Computed values

| compound | space group | case | theory | remark | result | observed |
|---|---|---|---|---|---|---|
| cubic CaIn3Pd4 | Im-3m | - | DFT-LDA | doubtful | mixing energy relative to CaPd and InPd in the Pm-3m structure -53.78 meV per atom | - |
| trigonal Hg2Mg4SeTe5 | P3m1 | - | hybrid DFT (HSE06) | - | calculated Eg 0.7 eV | - |
| Mo2GaC MAX phase | P63/mmc | -1% uniaxial strain along [1-100] | DFT (PBEsol) | - | DOS within ~0.2 eV of EF 0.545 states/eV per atom; strain-induced change in total energy 0.909 meV per atom; tension-positive uniaxial stress -2.296 GPa | - |
| rhombohedral Ga2ZnGeO6 | R3 | - | DFT (r2SCAN) | - | lowest q = 0 optical phonon frequency ν_opt (minus sign if imaginary) 125.3 1/cm | - |
| tetragonal PtZn2Au | P4/mmm | - | DFT (r2SCAN) | - | a-axis lattice constant 2.867 Å; c-axis length 7.263 Å; mass density 14.54 g/cc; mean nearest-neighbor separation 2.689 Å; average distance from Au to its 12 nearest neighbors 2.816 Å; average distance from Zn to its 12 nearest neighbors 2.771 Å | - |
| tetragonal AgIr2Cu | P4/mmm | fixed RuIr2Cu cell | DFT (PBEsol) | - | DOS within ~0.2 eV of EF 1.486 states/eV per atom; mean Fermi velocity ⟨vF⟩ 3.154 10⁵ m/s; polarization-averaged intraband plasma energy 6.983 eV; ab-plane unscreened plasma frequency 7.532 eV; bare c-axis plasma frequency ωp,c 5.728 eV; ⟨ρλ⟩ (orientational average) 4.793 10⁻¹⁶ Ω m² | - |
| MoPtS3Te | P3m1 | - | PBEsol+DMFT | - | calculated Eg 0.0 eV | - |
| tetragonal SrZnW2O8 | I-4 | - | SevenNet-l3i5 (machine-learned potential) | - | average volume per atom 13 Å^3/atom | - |
| hexagonal LuAgO2 | P63/mmc | - | mBEEF | - | heat of formation -2.5 eV/atom | - |
| orthorhombic ordered W0.5Mo0.5Si0.5Ge1.5 | Amm2 | - | DFT (PBEsol) | - | heat of formation -0.2 eV/atom | - |
| CaPdSi | P4/nmm | - | DFT (PBEsol) | without LO-TO splitting | ω_max(Γ) 289 1/cm | - |
| monoclinic TaIn2F8 | C2/m | - | DFT (r2SCAN) | - | calculated Eg 0.0 eV | - |
| delafossite YCuO2 | R-3m | -2% biaxial strain in the (11-20) plane | DD-RSH-CAM+SOC | - | calculated minimum direct band gap 4.942 eV | - |
| tetragonal InPO4 | I-4 | - | DFT (r2SCAN) | - | electron effective mass 0.60 m_0 | - |
| tetragonal AuAlS2 | I-42d | - | hybrid DFT (HSE06) | - | lowest q = 0 optical phonon frequency ν_opt (minus sign if imaginary) -36.52 1/cm | - |
| wurtzite CdO | - | - | AM05 | without LO-TO splitting | ω_max(Γ) 432 1/cm | CdO (rocksalt, Fm-3m): highest zone-centre phonon = 262 cm⁻¹ (infrared measurements) |